1. BiSb<sub>5</sub>Se<sub>9</sub>, two-dimensional structure, uniaxial strain of +2.4% in the sheet plane, transverse to the shortest primitive vector: PBEsol E<sub>vac</sub> − E<sub>CBM</sub> 5.1 eV
2. rock-salt NaBr, P = 1.5 GPa: PBE0@PBE theoretical bandgap 6.3 eV; vs experiment: NaBr (NaCl structure, Fm-3m) at ambient pressure: band gap = 7.5 eV (approximate value)
3. hexagonal GaPb<sub>3</sub> (P6<sub>3</sub>/mmc): PBE lattice parameter a 6.842 Å, cell length c 5.784 Å, density 9.792 g/cm³, nearest-neighbor distance averaged over all atoms 3.390 Å, shortest bond length from Ga to its first coordination sphere 3.421 Å, maximum distance from Ga to its first-shell neighbors 3.489 Å
4. β-Si<sub>3</sub>N<sub>4</sub>: PBEsol hole effective mass m<sub>h</sub>* harmonically averaged over directions 1.013 m_e
5. orthorhombic Al<sub>2</sub>PbSnO<sub>6</sub> (Pmm2): PBE ΔE<sub>f</sub> -1.5 eV per atom
6. D023 MnPd<sub>3</sub>, AFM stacking of FM (100) layers: PW91 theoretical bandgap 0.0 eV
7. high cristobalite (SiO<sub>2</sub>): GW (G₀W₀@PBE) theoretical bandgap 8.5 eV; vs experiment: SiO2 (amorphous, fused silica): band gap = 9.0 eV (298 K)
8. rhombohedral AlNi (R-3m): PET-MAD-S 1.6 (machine-learned potential) average volume per atom 12 A^3/atom; vs experiment: AlNi (Pm-3m): volume = 11.96 Å³/atom (diffraction)
9. anti-ThCr2Si2-type Er<sub>2</sub>BiO<sub>2</sub>, P = 8 GPa: MACE-MPA-0 (machine-learned potential) average volume per atom 19 A^3/atom
10. monoclinic ordered W<sub>0.25</sub>Mo<sub>0.75</sub>Te<sub>2</sub> (Pm): r2SCAN+rVV10 density of electronic states g(E) within roughly 0.4 eV on either side of the Fermi level 0.308 states/eV per atom
11. Ta5P6 (P63/mcm): PET-OMat-S (machine-learned potential) (remark: without LO-TO splitting) ω<sub>max</sub>(Γ) 406 cm-1
12. cubic BaPbTi<sub>2</sub>O<sub>6</sub> (Fm-3m): BLYP (remark: doubtful) average electron effective mass 0.62 m_e
13. K2TaNbO6 (P4mm), -2% biaxial strain in the (001) plane: HSE06@PBE theoretical bandgap 3.6 eV; vs experiment: unstrained KTa0.5Nb0.5O3 (alloy): band gap = 3.6 eV
14. trigonal ZrSe<sub>2</sub> (P-3m1): PET-OMAD-S+D3(BJ) (machine-learned potential) isotropic shear modulus μ (Hill approximation) 32.20 GPa, Hill Young's modulus E<sub>H</sub> 77.65 GPa, C11 103.2 GPa, C12 21.49 GPa, C13 18.29 GPa, C33 77.50 GPa
15. PdNiSi (F-43m): r²SCAN average volume per atom 14 A^3/atom
16. trigonal Cu<sub>3</sub>Sn (P-3m1), P = 2 GPa: LDA (remark: doubtful) ⟨v<sub>F</sub>⟩ 9.349 10⁵ m/s